Within HSE06 hybrid DFT, V2Ni3 (I4/mmm) (on the lattice of V2Pd3) is found to have a density of states within about 0.2 eV of the Fermi level of 0.764 states/eV per atom.
Within TPSS, Ir1 Ru1 W2 (I4/mmm, No. 139) is found to have a density of states within about 0.2 eV of the Fermi level of 0.760 states/eV per atom and a mean Fermi velocity of 6.015 10⁵ m/s.
Within r2SCAN meta-GGA, α-quartz silicon dioxide (P3221, No. 154) (strained +4.5% in shear between [1-100] and [0001]) is found to have an energy relative to the unstrained cell of 4.927 meV/atom and a shear stress of 2.830 GPa.
Within r2SCAN meta-GGA, Ba2N2H (C2/c) is found to have an energy of formation of -0.68 eV/atom.
Within MACE-MPA-0 (machine-learned potential), Al2 Ir1 Pt1 (Fm-3m, No. 225) (remark: doubtful: the cell is unstable against strain in DFT) is found to have an elastic constant C11 of 175.1 GPa, an elastic constant C12 of 241.0 GPa and an elastic constant C44 of 86.89 GPa.
Bi2 Cd2 Sr1 (C2/m, No. 12) (using the SrZn2Bi2 cell parameters) was studied in DFT (PBEsol), where its density of states within about 0.2 eV of the Fermi level equals 0.027 states/eV per atom.
BaSrZn2Sn2 (P-3m1) was studied in DFT-LDA, where its energy of formation equals -0.56 eV/atom.
Within r2SCAN meta-GGA, CaF2-type PtGa2 (uniaxial ε_[001] = +2%, ε⊥ = 0) is found to have a mean distance to the nearest neighbour of 2.586 Å, a shortest distance from Pt to its first shell of neighbours of 2.586 Å and a longest distance from Pt to its first shell of neighbours of 2.586 Å.
niobium monocarbide (Cmcm, No. 63) (using the NbB cell parameters) was studied in DFT-LDA, where its density of states within about 0.2 eV of the Fermi level equals 0.560 states/eV per atom and its mean Fermi velocity equals 5.619 10⁵ m/s.
Within HSE06 hybrid DFT, barium tin oxide (R-3c, No. 167) is found to have a computed smallest direct gap of 2.631 eV. Experimentally, BaSnO3 (cubic perovskite, Pm-3m) has a smallest direct gap of 3.1 eV (single crystal, optical transmission).
Within DFT (PBEsol), Ag4 O1 S5 (C2, No. 5) (remark: doubtful: the cell and its end members may not have kept one structure) is found to have an energy of mixing from Ag2O3 and Ag2S3 in the Fdd2 structure of 18.84 meV/atom.
Within DFT-LDA, yttrium sesquiselenide (Fddd, No. 70) (using the Y2S3 cell parameters) is found to have a computed smallest direct gap of 0.764 eV.
Li1 Rh2 Si2 (P4/mbm, No. 127) (using the Rh2PdSi2 cell parameters) was studied in DFT (PBEsol) (remark: doubtful), where its phonon-limited resistivity at 300 K equals 26.3 μΩ cm.
Within HSE06 hybrid DFT, Cd1 Cu1 Ge2 P4 (I-4, No. 82) is found to have a density of states within about 0.2 eV of the Fermi level of 0.429 states/eV per atom.
Al1 Ca1 Ge2 In1 (P3m1, No. 156) was studied in MACE-MPA-0 (machine-learned potential) (remark: without LO-TO splitting), where its top optical phonon equals 227 cm-1.
YTiPt (P4/nmm) was studied in DFT-LDA, where its density of states within about 0.2 eV of the Fermi level equals 0.996 states/eV per atom.
BeS (P42/mnm) was studied in PET-OMAD-S (machine-learned potential) (remark: without LO-TO splitting), where its top optical phonon equals 622 cm-1.
Within r2SCAN meta-GGA, Ge7Si9 (R3m) (remark: without LO-TO splitting) is found to have a top optical phonon of 497 cm-1.
F1 In1 Se1 (P63mc, No. 186) was studied in r2SCAN meta-GGA, where its energy of formation equals -1.51 eV/atom.
Cd3 S6 Se2 Zn5 (P3m1, No. 156) was studied in DFT (PBEsol), where its mean electron mass equals 0.13 m_e.
Within HSE06 hybrid DFT, Ti5Cu (Cmmm) (on the lattice of V5Cu) is found to have a computed band gap of 0.00 eV.
Hf3 P4 Sb2 Sr3 (P-1, No. 2) was studied in DFT (PBEsol), where its lowest optical phonon at the zone centre (negative if imaginary) equals 72.52 cm⁻¹.
α-PbO2-type germania (+1.5% biaxial strain parallel to (001), zero out-of-plane strain) was studied in LAK, where its computed smallest direct gap equals 2.579 eV. Measurements on unstrained GeO2 (rutile, P42/mnm) find a band gap of 4.68 eV (10 K, optical absorption).
Sn1 Te8 Ti2 Zr1 (C2/m, No. 12) was studied in HSE06+D3(BJ), where its energy of formation equals -0.66 eV/atom.
Within r²SCAN+D3(BJ), P2 Te3 (C2/m, No. 12) is found to have a highest zone-centre vibration of the computed cell of 313.0 cm⁻¹.
Within PET-OMAD-S (machine-learned potential), BaAs (P-6m2) is found to have a volume of 34.8 Å³/atom.
Within r2SCAN meta-GGA, LiNi2P2 (I4/mmm) (+4.5% biaxial strain in the (001) plane) is found to have a lowest optical phonon at the zone centre (negative if imaginary) of 118.0 cm⁻¹.
Ag1 F4 Y1 (P4/mmm, No. 123) was studied in DFT (PBEsol) (remark: doubtful: two programs disagree under PBEsol), where its hole mass (harmonic mean over directions) equals 8.179 m_e.
Within DFT (PBEsol), Mo1 Nb6 Zn1 (I4/mmm, No. 139) is found to have a phonon-limited resistivity at 300 K of 47.9 μΩ cm.
Within r2SCAN meta-GGA, In1 N1 Sc2 Y1 (P4/mmm, No. 123) (uniaxial ε_[110] = +1.5%, ε⊥ = 0) is found to have a mean distance to the nearest neighbour of 2.473 Å, a shortest distance from N to its first shell of neighbours of 2.268 Å and a longest distance from N to its first shell of neighbours of 2.375 Å.
Within PET-OMat-S (machine-learned potential), In1 Sb1 Sn1 (F-43m, No. 216) (using the InSnBi cell parameters) (remark: without LO-TO splitting) is found to have a top optical phonon of 81 cm-1.
Within DFT (PBEsol), BaCaLa2Rh (P4/mmm) is found to have a lowest optical phonon at the zone centre (negative if imaginary) of 33.82 cm⁻¹.